crystal; symmetry; system; experiment; functional; result
YScIn2N4; P2/m, monoclinic; -; -; DFT (LDA); calculated E_g (direct) 2.145 eV
La2PbSnO6; R-3, rhombohedral; -; -; DFT-HSE06; calculated E_g (direct) 4.011 eV
BaMg2O3; Immm, orthorhombic; -0.8% biaxial strain parallel to (100); -; PBE0; calculated E_g (direct) 5.753 eV
1T-platinum(IV) sulfide; P-3m1, trigonal; sheared by +2.25% between the [1-100] and [0001] axes; -; HSE06+D3; "calculated E_g (direct) 1.619 eV; E_strained − E_unstrained 0.628 meV atom⁻¹; shear stress 0.440 GPa"
delafossite silver indium oxide; R-3m, rhombohedral; -; smallest direct gap = 3.0 eV (3-layer polytype, powder, diffuse reflectance); DFT (LDA); calculated E_g (direct) 1.063 eV
Ga3PAs2; I-4m2, tetragonal; -; -; DFT (LDA); calculated E_g (direct) 0.853 eV
Ba3SrAu2O4Br2; Cm, monoclinic; fixed Ba3SrAu2O4I2 cell; -; DFT-HSE06; calculated E_g (direct) 3.653 eV
K2MgH3F; Immm, orthorhombic; at a pressure of 3 GPa; -; DD-PBE0; calculated E_g (direct) 6.916 eV